According to optB88-vdW, the (110) surface of ZnSnSb₂ (I4̄2d) (6.7 Å thick film) has a calculated VBM–CBM gap of 0.00 eV. Measurements on bulk ZnSnSb2 (I-42d) find a band gap of 0.4 eV.
According to revPBE, the (110) surface of zinc-blende CdSe (F-43m) (13.2 Å film) has an ionisation energy of 5.63 eV. When CdSe (phase not stated) is measured, the ionisation energy is 6.62 eV (single crystal, (110) face, 1x1 surface).
According to GGA-PBE, the (100) surface of VCrPt4 (C2/m) (8.4 Å film) (remark: not the ground state) has a magnetic moment of 0.57 μB per atom.
At the HSE06@PBE level, a (110) slab of Y₂Si₂O₇ (t ≈ 11 Å, outermost O atoms replaced with S) shows an ionisation energy of 7.49 eV.
According to GGA-PBEsol, TiNbAl₆ (Cmmm) has an electronic density of states near the Fermi level (within about 0.4 eV) of 0.324 states/eV per atom.
According to HSE06@PBE, a sheet of In2NCl (Pmn21) (2 layers) has a calculated minimum vertical band gap of 1.806 eV.
According to PET-OMat-S+D3(BJ) (machine-learned potential), a 2D sheet of SiS₂ (P4₂/nmc) (4L) has a cleaving energy of 0.32 J/m².
According to GGA-PBEsol, a (010) slab of CrMnAs₂ (slab thickness of about 12 Å, surface indexed in the ordered cell) has a magnetic moment of 0.93 μB per atom.
At the rev-vdW-DF2 level, Pt4SSe4Te3 (Pm) shows an electronic density of states near the Fermi level (within about 0.4 eV) of 0.506 states/eV per atom.
According to GGA-PBEsol, MgZn₂Cd₂O₅ (Cm) has a ΔHf of -1.50 eV atom⁻¹.
According to GGA-PBE, Ti replacing Bi in LuBi₂O₄Cl (P4/mmm) (dopant: Ti, 25%) has a unit-cell parameter a of 3.815 Å, a length of lattice vector c of 8.911 Å, an average distance from the impurity site to the 4 nearest atoms of 1.947 Å and an atomic volume change ΔΩ/Ω0 of -3.320 %.
At the r2SCAN+rVV10 level, the (101̄0) surface of TiNi₂Al₃ (P3̄m1) (4.8 Å thick film) shows a work function Φ of 4.52 eV.
At the MS2 level, a 2D sheet of SrHfSe₆ (remark: doubtful) shows a work function Φ of 5.76 eV.
According to GGA-PBEsol, the (110) surface of zinc-blende SiSn (hydrogen-terminated film, 6.4 Å thick) (remark: doubtful: it includes the strain energy of another functional's geometry) has a surface energy γ relative to the bulk crystal and gas-phase H₂ of 0.296 J/m².
At the rev-vdW-DF2 level, a neutral Ga-on-In antisite in In2GaAs3 (I-4m2) (30-atom cell, from the pure elements) (remark: doubtful: it includes the strain energy of another functional's geometry) shows an energy of formation of -0.41 eV.
According to SevenNet-l3i5 (machine-learned potential), a neutral Al antisite on the Eu site in EuAl₂ (Fd3̄m) (Al-rich environment, 24 atoms per supercell) has an energy of formation of 0.37 eV.
According to HSE06 hybrid DFT, a (110) slab of InP (~8 Å thick) has a calculated minimum vertical band gap of 2.042 eV.
According to PBE+D3(BJ), C₂As₂Te (P3̄m1) (remark: without LO-TO splitting) has a highest optical phonon frequency at Γ of 594 1/cm.
According to r2SCAN meta-GGA, ThCoAu (P6₃/mmc) (remark: doubtful: the cell and its end members may not have kept one structure) has a ΔH_mix relative to ThAu₂ (P6/mmm) and ThCo₂ (P6/mmm) of 111.2 meV atom⁻¹.
According to GGA-PBEsol, substitutional Sb (site 1 of 2) in 4H-Ge (on 1 of 32 sublattice sites) has a unit-cell parameter a of 4.056 Å, a length of lattice vector c of 13.19 Å, an average distance from the impurity site to the 4 nearest atoms of 2.639 Å and an atomic volume change ΔΩ/Ω0 of 2.087 %.
At the GGA-PBEsol level, a neutral Si vacancy (site 3 of 8) in GeSi2 (Cm) (36-atom cell, Ge-rich) (remark: doubtful) shows an energy of formation of 2.98 eV.
At the LAK level, a 2D sheet of In₄Te₃S (remark: doubtful) shows an ionisation energy of 5.68 eV.
According to GGA-PBE, Cu3Au-type PdAu₃ has an electronic density of states near the Fermi level (within about 0.4 eV) of 0.392 states/eV per atom.
At the WC level, a (101̄0) slab of KSnAs (~7 Å thick) shows a conduction band minimum below the vacuum level of 2.75 eV.
According to PET-MAD-S 1.6 (machine-learned potential), rock-salt TaC (Fm3̄m) has a bulk modulus B of 255 GPa. As measured, it has a bulk modulus of 330 GPa (298 K, isothermal).
At the GGA-PBE level, a sheet of Bi3Sb3Se8S shows a conduction band minimum below the vacuum level of 5.00 eV.
At the GGA-PBEsol level, the (11-20) surface of HfGa (P-6m2) (9.4 Å film) shows an electronic density of states near the Fermi level (within about 0.2 eV) of 0.854 states/eV per atom.
According to PET-MAD-S 1.6+D3(BJ) (machine-learned potential), a sheet of ZrSn2PtSe8 (P2/m) (1 layer) has a cleaving energy of 0.32 J/m².
According to GGA-PBE, Ga replacing Ge in GeHfO₄ (P6₃mc) (on 1 of 6 sublattice sites) has a net magnetic moment of the simulation cell (spin only) of 1.001 μ_B and a largest on-site spin moment of 0.138 μ_B.
According to GGA-PBEsol, YAlO₃ (R3̄c) has a calculated density of 5.417 g/cm³, a mean nearest-neighbour distance of 1.956 Å, a unit-cell parameter a of 5.257 Å, a length of lattice vector c of 12.60 Å and a mean Y–neighbor distance (3 nearest neighbors) of 2.230 Å. As measured, YAlO3 (orthorhombic, Pnma) has a density of 5.35 g/cm³ (single crystal, undoped).
At the PW91 level, MgCd (Amm2) (remark: doubtful: it includes the strain energy of another functional's geometry) shows a ΔE_mix vs. P63/mmc Cd and P63/mmc Mg of -93.18 meV atom⁻¹.
According to GGA-PBE, the neutral C vacancy in CSi₃ (P4̄m2) (32-atom host supercell) has an electronic density of states near the Fermi level (within about 0.4 eV) of 0.236 states/eV per atom.